Simulation summary

We ran PET-OMat-S (machine-learned potential) on Bi2FeAlO6 (bismuth iron aluminum oxide) (R3) (ε_biax = +2% in the (0001) plane) (remark: not the ground state) and found that its strain energy per atom is 9.771 meV per atom and its average in-plane stress (tensile positive) is 6.198 GPa. When ZrTi4N5 (zirconium titanium nitride) (R-3m) is calculated with PET-OMat-S (machine-learned potential) (remark: without LO-TO splitting), the highest optical phonon frequency at Γ is 570 cm^-1. We ran DFT (r2SCAN) on HfGeW2O10 (Pmm2) (ε_biax = -3% in the (001) plane) and found that its computed direct band gap is 0.689 eV. When BaCaNb2O6 (barium calcium niobium oxide) (P4/mmm) (+3.6% [001]/[110] shear strain) is calculated with MACE-MPA-0 (machine-learned potential), the strain energy per atom is 2.150 meV per atom and the shear component of the stress tensor is 1.407 GPa. We ran DFT-PBEsol on an atomically thin sheet of SnS2 (tin sulfide) (uniaxial ε = +2% along the shortest lattice translation) and found that its computed direct band gap is 1.792 eV. When FeCoNi2 intermetallic (P-3m1) is calculated with DFT (r2SCAN), the D(E) averaged from about 0.2 eV below to about 0.2 eV above E_F is 0.910 states/eV per atom, the avg. Fermi velocity v_F is 3.325 10⁵ m/s, the spin polarisation of the electronic states near the Fermi level is -70.55 % and the highest spin moment of any atom is 2.853 μB. We ran DFT (LDA) on Fe2CoNi intermetallic (Imm2) and found that its D(E) averaged from about 0.2 eV below to about 0.2 eV above E_F is 1.229 states/eV per atom, its avg. Fermi velocity v_F is 2.266 10⁵ m/s, its spin polarisation of the electronic states near the Fermi level is -12.80 % and its highest spin moment of any atom is 2.158 μB. We ran PET-OMAD-S (machine-learned potential) on Au2CuSn3 intermetallic (Cmc2_1) (ε_biax = +2% in the (001) plane) and found that its volume per atom is 21.6 Å^3/atom. When Re2S3Se (Cm) is calculated with PET-MAD-S 1.6 (machine-learned potential) (remark: doubtful: it includes the strain energy of another functional's geometry), the formation energy is -0.38 eV per atom. When an atomically thin sheet of GeSb2S4 is calculated with DFT (LDA) (remark: doubtful), the E_vac − E_F is 6.01 eV. When SnSiO4 (R-3m) (at 4 GPa) is calculated with DFT (r2SCAN), the volume per atom is 21.6 Å^3/atom. When Ru2WVO8 (ruthenium tungsten vanadium oxide) (Cmmm) is calculated with DFT-PBEsol (remark: without LO-TO splitting), the highest optical phonon frequency at Γ is 745 cm^-1. We ran r2SCAN+D4 on CuGaO2 (P3m1) (at 4 GPa) and found that its net spin moment is 0.05 μB per atom. We ran DFT (r2SCAN) on Pt4GeSi3 (Cmc2_1) and found that its formation energy is -0.64 eV per atom. We ran DFT (LDA) on GaAlN2 (R3m) and found that its volume per atom is 10.7 Å^3/atom. When EuNi2Ge2 (I4/mmm) (-1.5% uniaxial strain along [110]) is calculated with DFT-PBE, the avg. transverse strain ε_T is 0.526 %. We ran DFT (LDA) on Mo4GaSe8 (molybdenum gallium selenide) (F-43m) (ε_biax = +1.6% in the (001) plane) (remark: doubtful: the smearing may have much effect on the result) and found that its net spin moment is 0.00 μB per atom. When Mn6ZnGaC2 (manganese zinc gallium carbide) (P4/mmm) is calculated with MACE-MPA-0 (machine-learned potential), the lowest optical-branch frequency at the BZ center (negative for an imaginary mode) is 111.5 cm^-1. Measurements on GaAs (F-43m) find a density of 5.32 g/cm³ (semi-insulating). When rock salt GaAs is calculated with DFT-PBE, the ρ is 6.117 g/cm^3, the nearest-neighbor distance averaged over all atoms is 2.698 Å, the a is 5.396 Å and the minimum Ga–neighbor distance d_min is 2.698 Å. We ran DFT-PBEsol on BiGaS3 (P21/m) and found that its volume per atom is 25.7 Å^3/atom. When Sb (P4/mmm) is calculated with PBEsol+D3(BJ), the D(E) averaged from about 0.4 eV below to about 0.4 eV above E_F is 0.514 states/eV per atom. When SrPbTi2O6 (strontium lead titanium oxide) (Pmm2) is calculated with DFT-PBE, the volume per atom is 13.9 Å^3/atom. In experiments on Li2NiW2O8 (P-1), the ordered moment is 1.8 μB (for Ni, at 1.5 K, by neutron diffraction, on a powder). When Li2NiW2O8 (lithium nickel tungsten oxide) (P-1) (under biaxial strain of +2% in the (010) plane, other dimensions fixed) is calculated with DFT-PBE, the highest spin moment of any atom is 1.584 μB, the strain energy per atom is 6.098 meV per atom and the average in-plane stress (tensile positive) is 4.891 GPa. We ran SevenNet-0 (machine-learned potential) on IrRhNiAl3 intermetallic (P3m1) and found that its lowest optical-branch frequency at the BZ center (negative for an imaginary mode) is 91.31 cm^-1.